Formula; Space group; System; Theory; Remark; Result; measured
GaAlN2; Pm; -1.5% biaxial strain in the (100) plane; PET-OMat-S+D3(BJ) (machine-learned potential); -; average volume per atom 8.7 A^3/atom; -
TaNiSi; F-43m; -; DFT-r2SCAN; -; average volume per atom 14.9 A^3/atom; -
double perovskite Ba2YNbO6; -; -1.5% [111] uniaxial strain; DFT-PBEsol; -; average volume per atom 14.8 A^3/atom; unstrained Ba2YNbO6 (Fm-3m): volume 14.99 Å³/atom (diffraction)
cubic perovskite CsCdF3; -; -; DFT (LDA); -; average volume per atom 16.7 A^3/atom; -
Rb2ZnNiCl6; P-3m1; -; DFT-HSE06; -; largest atomic spin magnetic moment 1.648 μ_B; -
LuAl3O6; R3; -; optB88-vdW; doubtful; harmonic average of the effective mass of holes over crystal directions 2.342 m_e; -
Ge2Sb2S5; -; nanosheet, cell parameters taken from Ge2Al2S5; DFT-PBE; -; E_vac − EF 4.62 eV; -
ordered AlSe0.75S0.25; P3m1; -; DFT (LDA); -; average volume per atom 23.2 A^3/atom; -
Mn3Al; Fm-3m; -; TPSS; not the ground state; net magnetization 0.99 μB per atom; -
kalsilite (KAlSiO4); P63; (11-20) in-plane biaxial strain of -3%; DFT-PBEsol; -; "lattice parameter c 8.543 angstrom; mass density 2.701 g/cm^3; nearest-neighbor distance averaged over all atoms 1.806 angstrom; minimum first-shell coordination distance d_min of K 2.831 angstrom; largest K–ligand distance in the first coordination shell 2.975 angstrom; strain perpendicular to the (11-20) plane 1.870 %"; unstrained KAlSiO4 (kalsilite, P63): a = 5.16, c = 8.703 Å (298 K, X-ray diffraction), density 2.61 g/cm³
PdTaNbS6; Cm; +0.75% [010] uniaxial strain; PBE+D3(BJ); -; "largest Ta–ligand distance in the first coordination shell 2.586 angstrom; mean strain normal to the load axis -0.145 %"; -
Mg2Si; Fm-3m; -; DFT-HSE06; -; computed minimum vertical band gap 2.476 eV; smallest direct gap 2.17 eV (roughly, at 77 K, by reflectivity)
TaTi3N4; Pmm2; -; DFT-PBEsol; -; "D(E) averaged from about 0.2 eV below to about 0.2 eV above EF 0.654 states/eV per atom; spin polarisation near the Fermi level 5.85 %; largest atomic spin magnetic moment 0.432 μ_B"; -
PtCo3Si4; Amm2; (010) in-plane biaxial strain of +1%; DFT-PBE; -; net magnetization 0.20 μB per atom; -
ordered MgS0.25Te0.75; P-4m2; -; PET-MAD-S 1.6 (machine-learned potential); -; average volume per atom 30.6 A^3/atom; -
ordered Cd0.25Hg0.25Zn0.5Se; P3m1; -; DFT-PBEsol; -; formation energy -0.50 eV atom⁻¹; -